Computed values

| crystal | space group | system | functional | average volume per atom [Å3/atom] | observed |
|---|---|---|---|---|---|
| Al$_{3}$B$_{3}$Sb$_{4}$As$_{2}$ | P3m1, trigonal | - | DFT (LDA) | 21.0 | - |
| Ag$_{3}$Rb$_{2}$KO$_{6}$ | C2/m, monoclinic | C2/m order with 67% unlike pairs | DFT (r2SCAN) | 16.8 | - |
| FePd (iron palladium) | R-3m, rhombohedral | - | DFT-PBEsol | 13.3 | - |
| AlIn$_{2}$S$_{4}$ | I-4, tetragonal | - | DFT-PBEsol | 25.1 | - |
| niobium trisulfide-I | - | +0.8% biaxial strain in the (001) plane | r2SCAN+D3(BJ) | 19.2 | - |
| Sr2AuZn | P21/m | -1.5% biaxial strain in the (001) plane | DFT (r2SCAN) | 30.0 | - |
| Mo$_{2}$O$_{2}$ICl$_{7}$ | P1, triclinic | +0.75% biaxial strain in the (100) plane | r2SCAN+rVV10 | 24.4 | - |
| C$_{3}$S$_{8}$ | P-1, triclinic | - | rVV10 | 20.4 | volume = 20.98 Å³/atom (diffraction) |
| Sn$_{2}$CuNi$_{8}$Ag | P3m1, trigonal | - | r2SCAN+rVV10 | 12.4 | - |
| LiSb$_{3}$O$_{4}$F$_{2}$ | Amm2, orthorhombic | - | r2SCAN+D4 | 15.1 | - |
| AuCu | Pm-3m | - | DFT (r2SCAN) | 14.5 | AuCu (P4/mmm): volume = 14.39 Å³/atom (diffraction) |
| Cr$_{5}$Mo | Cmmm, orthorhombic | - | DFT (r2SCAN) | 12.0 | - |
| tetragonal perovskite strontium hafnate | - | at 3 GPa | DFT-PBEsol | 13.2 | - |
| γ-titanium aluminide | P4/mmm, tetragonal | +0.5% uniaxial strain along [001] | EAM (force field) | 16.8 | - |
| wolframite-type nickel molybdate | P2/c, monoclinic | -2% biaxial strain in the (001) plane | DFT (r2SCAN) | 10.2 | - |
| Au$_{6}$PtIn | I4/mmm, tetragonal | - | DFT-PBEsol | 17.1 | - |
| Ga7P5Sb2 | R3m | - | SevenNet-0 (machine-learned potential) | 22.9 | - |
| Pd4NiCoSn2 | Pmmm | - | DFT-PBEsol | 14.7 | - |
| Zn2P2O7 | P21/c | - | MACE-MPA-0 (machine-learned potential) | 11.4 | Zn2P2O7 (C2/c): volume = 11.02 Å³/atom (350 K, diffraction) |
| C$_{3}$H$_{9}$ClSn | P2$_{1}$/m, monoclinic | at 2 GPa | HSE06+D3 | 10.3 | - |
| AlRuZr$_{4}$C$_{2}$ | P-6m2, hexagonal | at 4 GPa | PET-MAD-S 1.6 (machine-learned potential) | 16.1 | - |
| TaMnPd6 | P4/mmm | - | DFT-PBEsol | 14.7 | - |
| LiPd2In | Fm-3m | - | SevenNet-l3i5 (machine-learned potential) | 16.1 | - |
| Si$_{7}$C$_{3}$ | Cm, monoclinic | - | GFN1-xTB (tight binding) | 15.1 | - |
| Ge2H12Ga2N2 | P21/c | - | r2SCAN+rVV10 | 12.1 | - |
| SnLi$_{2}$RbCsO$_{4}$ | P-1, triclinic | - | MACE-MPA-0+D3(BJ) (machine-learned potential) | 17.3 | - |
| TaCu$_{2}$LiSeS$_{3}$ | Imm2, orthorhombic | - | hybrid DFT (HSE06) | 24.1 | - |
| Sn$_{2}$TiNbSe$_{8}$ | C2/m, monoclinic | - | DFT (r2SCAN) | 25.9 | - |
| PtNb$_{3}$Ta$_{2}$ | Cmmm, orthorhombic | - | DFT (r2SCAN) | 17.4 | - |
| Sc$_{2}$Ba$_{2}$O$_{5}$ | Pbam, orthorhombic | at 6 GPa | DFT-PBEsol | 14.6 | - |
| Ni$_{2}$PdPt$_{2}$Fe$_{2}$ | C2/m, monoclinic | +1% uniaxial strain along [001] | DFT-PBEsol | 12.8 | - |
| Ni$_{3}$Nb$_{4}$ | P6/mmm, hexagonal | - | hybrid DFT (HSE06) | 14.5 | - |